Task: estimate the DFT-PBEsol result for Bi2OSe2 (C2/m, monoclinic).
Answer: mean electron effective mass 0.19 m_e

Q: What does DFT-r2SCAN give for Sc2Ti3Ir (R-3m, rhombohedral)?
A: The density of states within about 0.2 eV of the Fermi level is 1.018 states/eV per atom, the spin polarisation near the Fermi level is -11.92 % and the largest spin moment on one atom is 0.742 μB.

Task: estimate the DFT-HSE06 result for TiMnGa (I4mm, tetragonal).
Answer: bulk modulus 168 GPa

Q: What does DFT-r2SCAN give for BaPd3Ga2 (P6/mmm, hexagonal)?
A: The volume is 19 Å³/atom.

Task: estimate the DFT-PBEsol result for WV3N4 (Pmm2, orthorhombic) (cell parameters taken from WMo3N4).
Answer: density of states within about 0.2 eV of the Fermi level 0.427 states/eV per atom

Task: estimate the DFT (LDA) result for PbAgO2 (P4/mmm, tetragonal).
Answer: lowest optical phonon at the zone centre (negative if imaginary) -109.6 cm⁻¹

Task: estimate the MVS result for Sr2Y2CuAgSe6 (Amm2, orthorhombic).
Answer: mean electron effective mass 0.66 m_e

Q: What does DFT-r2SCAN give for Zr4AsC2S (P-6m2, hexagonal) (cell parameters taken from Zr4AsN2S)?
A: The mean distance to the nearest neighbour is 2.412 Å and the mean distance from the C site to its 6 nearest neighbours is 2.326 Å.

Q: What does HSE06+BSE give for LaSc3O6 (R-3, rhombohedral) (remark: doubtful)?
A: The binding energy of the lowest direct exciton is 0.771 eV, the energy of the lowest bright exciton is 4.972 eV and the refractive index at 589 nm with excitons is 2.115.

Q: What does MS-PBEl give for NBrCl (P-1, triclinic) (remark: doubtful)?
A: The mean electron effective mass is 2.10 m_e.

Task: estimate the PET-MAD-S 1.6 (machine-learned potential) result for Cs2InP (Amm2, orthorhombic).
Answer: formation energy -0.4 eV/atom

Q: What does MS2 give for YZrB4 (Immm, orthorhombic)?
A: The calculated band gap is 0.0 eV.

Task: estimate the r2SCAN+D3(BJ)-ATM result for ScSeCl (P6_3mc, hexagonal).
Answer: volume 25 Å³/atom

Q: What does DFT (LDA) give for ordered Mo1.5W0.5N (Pmm2, orthorhombic) (uniaxially strained by +2% along [001], zero transverse strain)?
A: The density of states within about 0.2 eV of the Fermi level is 0.391 states/eV per atom.

Q: What does HSE12s give for Ti6Al3CN2 (C2/m, monoclinic)?
A: The calculated band gap is 0.0 eV.

Task: estimate the SOGGA result for ordered Sn0.875Ge0.125 (Cm, monoclinic).
Answer: density of states within about 0.2 eV of the Fermi level 0.086 states/eV per atom

Task: estimate the DFT-r2SCAN result for rutile-type zirconium(IV) oxide (P4_2/mnm, tetragonal) (+3% biaxial strain in (001), no Poisson relaxation).
Answer: mean distance to the nearest neighbour 2.129 Å, shortest distance from O to its first shell of neighbours 2.129 Å and longest distance from O to its first shell of neighbours 2.177 Å

Task: estimate the MACE-MPA-0+D3(BJ) (machine-learned potential) result for ordered GaTe0.25Se0.5S0.25 (Pm, monoclinic).
Answer: shear modulus (Hill average) 17.82 GPa, Young's modulus (Hill average) 44.83 GPa and Poisson's ratio (Hill average) 0.258

Task: estimate the OFR2 result for ordered Cs0.5K0.5HBr2 (I422, tetragonal) (cell parameters taken from CsKH2Cl4).
Answer: calculated band gap 4.9 eV

Task: estimate the DFT-PBEsol result for ZrCo4Sn (F-43m, cubic).
Answer: volume 13 Å³/atom

Q: What does SevenNet-0 (machine-learned potential) give for ordered InP0.25Sb0.75 (P3m1, trigonal)?
A: The volume is 34 Å³/atom.

Task: estimate the WC result for chalcopyrite silver selenogallate (at 6 GPa).
Answer: volume 23 Å³/atom
When AgGaSe2 (I-42d) at ambient pressure is measured, the volume is 24.42 Å³/atom (diffraction).

Task: estimate the HISS result for IrAl5 (Pmmm, orthorhombic) (+2.4% (010) biaxial strain).
Answer: calculated band gap 0.0 eV

Q: What does DFT-PBEsol give for CsK3S2 (P-4m2) (remark: without LO-TO splitting)?
A: The highest zone-center phonon frequency is 184 cm-1.

Task: estimate the AM05 result for AlPtS2 (R-3m, rhombohedral).
Answer: density of states within about 0.2 eV of the Fermi level 0.471 states/eV per atom and mean Fermi velocity 4.395 10⁵ m/s

Q: What does HSEsol give for ordered Sn0.5Ge0.5 (C2/m, monoclinic) (at 4 GPa)?
A: The volume is 26 Å³/atom.

Task: estimate the OFR2 result for ordered YSb0.2P0.8 (Immm, orthorhombic) (+4.5% [010]/[001] shear strain).
Answer: density of states within about 0.2 eV of the Fermi level 0.115 states/eV per atom

Task: estimate the WC result for NaLiSeO4 (F-43m, cubic) (remark: doubtful).
Answer: hole mass (harmonic mean over directions) 2.426 m_e

Q: What does DFT-HSE06 give for LaYO3 (P-3m1) (+1% uniaxial strain along [0001])?
A: The calculated band gap is 5.5 eV.

Q: What does DFT-PBEsol give for TaRuCo (P63/mmc) (+3% uniaxial strain along [0001], other dimensions held) (remark: without LO-TO splitting)?
A: The highest zone-center phonon frequency is 251 cm-1.

Task: estimate the r2SCAN+rVV10 result for RbNiPF6 (P3, trigonal).
Answer: largest spin moment on one atom 1.670 μB

Task: estimate the DFT-HSE06 result for Rb3In2I5 (C2/m).
Answer: formation energy -1.3 eV/atom